First-principles data

* argutite (germanium(IV) oxide), +1.5% biaxial strain in the (001) plane, other dimensions held: GW (G0W0 from PBEsol) calculated band gap E_g 3.2 eV; vs expt.: unstrained GeO2 (rutile, P42/mnm): band gap = 4.68 eV (10 K, optical absorption)